How well do first-principles methods describe alpha-Ti3AlC2?

Lattice constant a. Calculations give 3.051 Å with r2SCAN0, 3.056 Å with hybrid DFT (HSE06), 3.037 Å with HSEsol, 3.045 Å with PBE+D3, 3.069 Å with DFT (r2SCAN), 3.046 Å with AM05, 3.051 Å with DFT-PBEsol, 3.064 Å with r2SCAN+rVV10, 3.08 Å with optB88-vdW, 3.131 Å with vdW-DF2, 3.055 Å with PBE0, 3.028 Å with DFT (LDA), 3.068 Å with rev-vdW-DF2 and 3.079 Å with DFT-PBE. Measurements give 3.072 Å (hexagonal MAX phase (312), synchrotron powder XRD), 3.07 Å (MAX phase) and 3.06 Å (powder, X-ray diffraction).

Young's modulus. Calculations give 319 GPa with DFT-PBEsol, 302 GPa with DFT-PBE, 324 GPa with SCAN, 338 GPa with r2SCAN+D3, 320 GPa with OFR2, 329 GPa with MS2, 331 GPa with r2SCAN+D4, 270 GPa with vdW-DF2, 347 GPa with hybrid DFT (HSE06), 330 GPa with DFT (LDA), 321 GPa with AM05, 299 GPa with optB88-vdW, 353 GPa with PBE0 and 326 GPa with DFT (r2SCAN). Measurements give 297 GPa and 260 GPa (polycrystal, nanoindentation).

Lattice thermal conductivity at 300 K. Calculations give 34 W/(m K) with DFT (r2SCAN). Experiment gives 40 W/(m K) (thermal conductivity, hexagonal MAX phase, ceramic, 298 K).

Shear modulus. Calculations give 153 GPa with HSEsol, 148 GPa with hybrid DFT (HSE06), 139 GPa with DFT (LDA), 129 GPa with BEEF-vdW, 131 GPa with optB86b-vdW, 135 GPa with OFR2, 135 GPa with DFT-PBEsol, 126 GPa with optB88-vdW, 141 GPa with LAK, 128 GPa with DFT-PBE, 124 GPa with revPBE, 138.7 GPa with DFT (r2SCAN), 151 GPa with PBE0 and 114 GPa with BLYP. In the lab it is 124 GPa (295 K, pulse-echo ultrasound).

Longitudinal speed of sound. Calculations give 8.96 km/s with DFT-PBEsol, 9.23 km/s with LAK, 9.09 km/s with r2SCAN, from the elastic constants, 8.82 km/s with DFT-PBE, 9.16 km/s with r2SCAN+rVV10, 8.75 km/s with revPBE, 9.15 km/s with r2SCAN+D4, 8.51 km/s with BLYP, 8.78 km/s with optB88-vdW, 9.07 km/s with SCAN, 9.03 km/s with DFT (LDA), 9.09 km/s with DFT (r2SCAN), 8.97 km/s with AM05 and 8.87 km/s with rev-vdW-DF2. Measurements give 8880 m/s, or 8.88 km/s (312 MAX phase).

Density. Calculations give 4.218 g/cm³ with DFT-PBE, 4.25 g/cm³ with DFT (r2SCAN), 4.28 g/cm³ with r2SCAN+rVV10, 4.44 g/cm³ with DFT (LDA), 4.33 g/cm³ with DFT-PBEsol and 4.27 g/cm³ with rev-vdW-DF2. Measurements give 4.21 g/cm³, 4.2 g/cm³ (312 MAX phase), 4.25 g/cm³ (hexagonal MAX phase, theoretical density) and 4.24 g/cm³ (ceramic).